{"compound": "CsAuC2", "space_group": "P42/mmc", "experimental value": "CsAuC2 (P4/mmm): highest zone-centre phonon 1993 cm⁻¹ (powder, Raman)", "method": "hybrid DFT (HSE06)", "remark": "without LO-TO splitting", "highest Γ-point phonon frequency [1/cm]": 2079}